## magnesium iodide [P6_3mc, #186]
PBE+D3(BJ) results
atomic volume: 33.5 Å^3/atom
lab value: MgI2 (P-3m1): volume 34.18 Å³/atom (150 K, diffraction)

## B2 RuGa [Pm-3m, #221]
LAK results
atomic volume: 14.1 Å^3/atom
lab value: volume 13.64 Å³/atom (diffraction)

## CoNiGeSi [P2_1, #4], +3.6% uniaxial deformation along [010]
PET-OMAD-S (machine-learned potential) results
atomic volume: 11.6 Å^3/atom

## dolomite CaMgC2O6 [R-3, #148]
PBEsol results
atomic volume: 10.6 Å^3/atom
lab value: volume 10.71 Å³/atom (diffraction)